crystal  symmetry  case  functional  remark  result  expt.
NiPtIr$_{2}$Si$_{4}$  Pm  (100) biaxial strain, ε = +2.4%  revTPSS  -  average DOS within approximately ±0.2 eV of the Fermi level 0.166 states/eV per atom  -
Ni$_{6}$PdMn  P4/mmm  -  r2SCAN  -  average DOS within approximately ±0.2 eV of the Fermi level 0.932 states/eV per atom; spin polarisation near the Fermi level -68.75 %; maximum local spin moment 3.667 μ_B  -
V$_{3}$Bi$_{3}$N$_{8}$  Pm  uniaxial ε_[100] = -2.4%, ε$_{⊥}$ = 0  PBE  -  ⟨d$_{NN}$⟩ 1.938 Å; shortest Bi–neighbor distance in the first coordination shell 2.209 Å; maximum first-shell bond length around bismuth 2.322 Å  -
cubic CsPbCl3  Pm-3m  -  optB88-vdW  -  calculated minimum direct band gap 2.141 eV  -
Ga$_{2}$S$_{2}$Te  I4$_{1}$md  -  LDA  -  hole effective mass (harmonic mean over directions) 1.533 m0  -
CuCo  P4/nmm  -  PET-OMat-S (machine-learned potential)  without LO-TO splitting  highest-frequency Γ mode without LO–TO splitting 274 cm-1  -
CsOs2O6  Fd-3m  +3% biaxial strain in the (001) plane  r2SCAN  doubtful  ⟨d$_{NN}$⟩ 2.061 Å; shortest Os–neighbor distance in the first coordination shell 1.921 Å  -
Ru2AlO4  Fd-3m  -  PBEsol  -  density 6.728 g/cm^3; ⟨d$_{NN}$⟩ 1.876 Å; length of lattice vector a 8.334 Å; average Ru-site bond length (6 nearest neighbors) 2.092 Å  -
Cr$_{2}$AgK$_{3}$O$_{8}$  P$\bar{3}$m1  sheared by +1.12% between the [0001] and [1$\bar{1}$00] axes  PBE  -  ⟨d$_{NN}$⟩ 1.943 Å; shortest Ag–neighbor distance in the first coordination shell 2.405 Å; maximum first-shell bond length around silver 2.435 Å  -
Zn3Ga2O6  R3m  +4.5% shear strain between [11-20] and [1-100]  LDA  -  electron effective mass 0.16 m0  -
AlNiCo  I4mm  -1.5% strain applied along the [110] axis  PBE  -  strain averaged over the two transverse directions 0.514 %  -
PdPtFe$_{2}$  Pmmm  -  SCAN  -  magnetic moment per atom 1.74 μB per atom  -
Ti$_{2}$N$_{2}$O  Cmc2$_{1}$  keeping the Ge$_{2}$N$_{2}$O lattice  PBEsol  -  lowest optical-branch frequency at the BZ center (negative for an imaginary mode) 141.4 cm-1; ⟨ε$_{∞}$⟩ 6.593  -
Nb$_{2}$TiHf$_{3}$N$_{6}$  C2/m  +1.5% strain applied along the [001] axis  TPSS  -  calculated band-gap energy 0.00 eV  -
AlGaInAs$_{3}$  Imm2  -  MS2  doubtful: it includes the strain energy of another functional's geometry  enthalpy of formation -0.38 eV per atom  -
ordered Hf$_{0.25}$Ti$_{0.75}$  P$\bar{6}$m2  -  RPBE  -  average DOS within approximately ±0.2 eV of the Fermi level 1.067 states/eV per atom; average v$_{F}$ 2.516 10⁵ m/s  -
H$_{2}$Sb$_{2}$TiO$_{6}$  P$\bar{3}$m1  -  PBE+D3(BJ)  -  enthalpy of formation -1.21 eV per atom  -
WPbLi$_{2}$O$_{6}$  P4/m  -  PBEsol  -  elastic tensor component C$_{33}$ 397.2 GPa; elastic tensor component C$_{44}$ 37.84 GPa  -
Co$_{3}$IrRu$_{2}$Ta$_{2}$  C2/m  -  PBEsol  -  mean atomic volume 13.2 Å³ per atom  -
NbTaHfC$_{3}$  P3m1  -1% strain applied along the [0001] axis  PBE  -  mean atomic volume 11.6 Å³ per atom  -
NaTaO3  R3c  -  r2SCAN  -  mean atomic volume 11.8 Å³ per atom  NaTaO3 (Pnma): volume 12.54 Å³/atom (diffraction)
Zn$_{3}$Cd$_{2}$CuO$_{6}$  P3m1  -  PBE  -  mean atomic volume 13.7 Å³ per atom  -
Sb$_{2}$Se$_{3}$  Pnma  (100) biaxial strain, ε = +0.75%  PET-OMat-S+D3(BJ) (machine-learned potential)  -  strain-induced change in total energy 0.738 meV/atom; mean biaxial stress (tension positive) 0.576 GPa  -
Zn$_{2}$CdO$_{3}$  Cm  uniaxial ε_[100] = +2.25%, ε$_{⊥}$ = 0  PET-OMat-S (machine-learned potential)  -  strain-induced change in total energy 3.374 meV/atom; uniaxial stress (tension positive) 3.481 GPa  -
PtRu$_{3}$  Pm$\bar{3}$m  -  MACE-MPA-0 (machine-learned potential)  -  mean atomic volume 14.2 Å³ per atom  -
ordered AlP$_{0.5}$As$_{0.5}$  R3m  (0001) biaxial strain, ε = -2.4%  r2SCAN+D3(BJ)  -  calculated band-gap energy 1.45 eV  -
Bi2TaPO8  Cm  -  SevenNet-l3i5 (machine-learned potential)  -  enthalpy of formation -1.84 eV per atom  -
normal spinel Al$_{2}$MgO$_{4}$  -  -  SevenNet-0 (machine-learned potential)  -  bulk modulus B$_{0}$ 176 GPa  bulk modulus 194 GPa (300 K)
SnMgGe$_{2}$Sb$_{4}$  Cm  -  r2SCAN  -  average distance from the Sb site to the atoms in its nearest-neighbour shell 2.907 Å  -
ordered PbS$_{0.5}$Se$_{0.5}$  R$\bar{3}$m  (11$\bar{2}$0) biaxial strain, ε = +3%  PBEsol  -  strain-induced change in total energy 15.28 meV/atom; mean biaxial stress (tension positive) 2.832 GPa  -
RbOH  Cmcm  sheared by +1.5% between the [010] and [001] axes  r2SCAN  -  calculated minimum direct band gap 3.883 eV  -
PbRuO3  Pm-3m  -  PBE  -  length of lattice vector a 3.984 Å; density 9.356 g/cm^3; ⟨d$_{NN}$⟩ 2.157 Å; shortest Ru–neighbor distance in the first coordination shell 1.992 Å; maximum first-shell bond length around ruthenium 1.992 Å  -